Formula  Space group  Case  Theory  Remark  Formation energy from the elements [eV/atom]  measured
BiSbAsPO₁₀  P1, triclinic  -  GGA-PBE  -  -1.29  -
Na₆AsPSe₈  P4̄, tetragonal  -  GGA-PBE  -  -0.73  -
ordered In₀.₇₅Ga₀.₂₅P  P4̄3m, cubic  -  SCAN  -  -0.34  -
InPbI₃  Cmcm, orthorhombic  -  PET-OMAD-S (machine-learned potential)  -  -0.67  -
ordered In₀.₅Ga₀.₅S₀.₂₅Se₀.₇₅  P3m1, trigonal  -  r2SCAN+D3(BJ)-ATM  -  -0.66  -
ordered BiSbS₁.₅Te₁.₅  Cm, monoclinic  two-dimensional structure, 1 layer  PET-OMAD-S+D3(BJ) (machine-learned potential)  -  -0.16  -
Ti₃Co₂Si₃  Cmcm, orthorhombic  -  GGA-PBEsol  doubtful: it includes the strain energy of another functional's geometry  -0.84  -
Y₃TlZnAsP₃  R3m, rhombohedral  -  GGA-PBE  -  -0.82  -
spinel CdIn₂O₄  Fd3̄m, cubic  -  LDA  doubtful: it includes the strain energy of another functional's geometry  -1.74  -
ordered W₀.₅Mo₀.₅N  P3m1, trigonal  -  PET-MAD-S 1.6 (machine-learned potential)  -  -0.21  -
hexagonal MoTe₂  -  -  optB88-vdW  doubtful: it includes the strain energy of another functional's geometry  -0.16  MoTe2 (P21/m): formation enthalpy = -84 kJ/mol (powder, 298.15 K, quoted from O'Hare and Hope)
ZrGeSi₄N₈  C2/m, monoclinic  -  r²SCAN  doubtful: it includes the strain energy of another functional's geometry  -0.84  -
β-SiC  -  -  GGA-PBE  doubtful: it includes the strain energy of another functional's geometry  -0.23  formation enthalpy = -62.7 kJ/mol (3C, 298 K)
Ba₄Zr₃PbO₁₂  Im3̄m, cubic  -  LDA  -  -3.29  -
Ir2Se3  Pbcn  -  GGA-PBE  doubtful: it includes the strain energy of another functional's geometry  -0.22  -
IrCuGe₂  Pnnm, orthorhombic  -  rSCAN  doubtful: it includes the strain energy of another functional's geometry  -0.14  -